DFT results

NaB3 [P4/mbm] (start: r²SCAN) was studied in G₀W₀@r²SCAN, where its lowest direct r2SCAN+G0W0 bandgap equals 2.06 eV and its ΔEg (direct minus fundamental, G0W0 from r²SCAN) equals 0.00 eV.
Within r²SCAN, W₃Si₄ [I4/mmm] is found to have an elongation of the Wulff polyhedron of 1.08, an ECS flatness of 1, a Wulff area ratio A_{hkl}/A_total for the dominant form of 28 %, a Wulff-shape surface energy Σγ_hkl A_hkl/ΣA_hkl of 2.57 J/m², an energy of formation of a 5 nm nanocrystal of 0.006 eV per atom and a sphericity Ψ of the equilibrium particle shape of 0.96.
Nb10Ge7 [P-31m] was studied in r²SCAN, where its ΔEf equals -0.52 eV per atom.
Within GGA-PBEsol, Mn₃InN(310) surface [Pm3̄m] is found to have a specific surface energy of 1.92 J/m².
HoScO3 [Pnma] was studied in r²SCAN+rVV10, where its bulk modulus equals 187 GPa.
Within r²SCAN, inverse spinel dimagnesium titanate [Imma] is found to have a bulk modulus of 160 GPa. In the lab, Mg2TiO4 (cubic inverse spinel, Fd-3m) shows a bulk modulus of 152 GPa (ultrasonic measurements).
KInO₂ [R3̄m] was studied in r²SCAN for the defects, against the other code's G0W0 band edges, where its p-type limit of EF − EV(G0W0) equals 1.07 eV and its n-type doping limit below the G0W0 CBM equals -0.50 eV.
Fᵢ in NbGe [P2₁3] was studied in r²SCAN, where its single-atom fluorine binding energy in the host equals 1.72 eV, its ΔV_rel(F_i) equals 10.5 Å³ and its net cell magnetic moment change ΔM for one added F atom equals 0.00 Bohr magnetons.